## Ag2BaGeSe2S2 (Fmm2)
DFT (LDA) results
remark: doubtful: it includes the strain energy of another functional's geometry
heat of formation: -0.7 eV/atom

## NiI3 (P321)
MACE-MPA-0 (machine-learned potential) results
heat of formation: -0.1 eV/atom

## ZnHgBeTe3 (Imm2)
TPSS results
remark: doubtful: it includes the strain energy of another functional's geometry
heat of formation: -0.3 eV/atom

## Cs2SiH6 (Fm-3m)
DFT (r2SCAN) results
heat of formation: -0.3 eV/atom

## ordered Sc2PSe0.25S0.75 (Fmm2)
SG4 results
remark: doubtful: it includes the strain energy of another functional's geometry
heat of formation: -1.8 eV/atom

## Pt2Co3NiCu6 (Cm)
DFT (r2SCAN) results
heat of formation: 0.0 eV/atom

## Zn3Al3Y4 (Amm2)
DFT (r2SCAN) results
heat of formation: -0.5 eV/atom

## LiNbO3-type zinc metastannate
DFT (r2SCAN) results
heat of formation: -1.8 eV/atom

## monoclinic Pt3Si
DFT-PBEsol results
heat of formation: -0.6 eV/atom
measured: Pt3Si (phase not stated): formation enthalpy = -211 kJ/mol (298 K)

## SnGe6Se2S3Te2 (Imm2)
MS-B86bl results
remark: doubtful: it includes the strain energy of another functional's geometry
heat of formation: -0.1 eV/atom

## Sn2KSe2S2 (P1)
r²SCAN+D3(BJ) results
remark: doubtful: it includes the strain energy of another functional's geometry
heat of formation: -0.8 eV/atom

## Cu2Ag2Co3 (R3m)
DFT-PBEsol results
heat of formation: 0.3 eV/atom

## Tl5AgO2S (P4/mmm)
MACE-MPA-0 (machine-learned potential) results
heat of formation: -0.3 eV/atom

## ordered Ta0.75Nb0.25B (Pm-3m)
MS-PBEl results
heat of formation: -0.6 eV/atom

## Zr6C2O (Pnnm)
DFT-PBEsol results
heat of formation: -1.1 eV/atom

## SnTiS4 (P2_1/c)
DFT (LDA) results
heat of formation: -0.8 eV/atom

## ZrRuSb (F-43m)
hybrid DFT (HSE06) results
remark: doubtful: it includes the strain energy of another functional's geometry
heat of formation: -0.7 eV/atom

## NiCo (R-3m)
MACE-MPA-0 (machine-learned potential) results
heat of formation: 0.0 eV/atom

## SrBa2B2O6 (C2/m)
SevenNet-l3i5+D3(BJ) (machine-learned potential) results
heat of formation: -2.9 eV/atom

## Sn3K2Te5 (C2/m)
PET-MAD-S 1.6+D3(BJ) (machine-learned potential) results
heat of formation: -0.6 eV/atom

## Ca3MgLa2Pt4 (C222)
DFT-PBEsol results
heat of formation: -0.7 eV/atom

## SnTe2 (P-3m1)
MS-PBEl results
remark: doubtful: it includes the strain energy of another functional's geometry
heat of formation: -0.1 eV/atom

## ordered Sn0.4Ge0.6S0.2Te0.7Se0.1 (Pm)
DFT (r2SCAN) results
remark: doubtful: it includes the strain energy of another functional's geometry
heat of formation: -0.1 eV/atom

## Ga3Nb5 (I4/mcm)
r²SCAN+SOC results
remark: doubtful: it includes the strain energy of another functional's geometry
heat of formation: -0.4 eV/atom
measured: formation enthalpy = -212 kJ/mol (give or take 0.018, by direct synthesis calorimetry)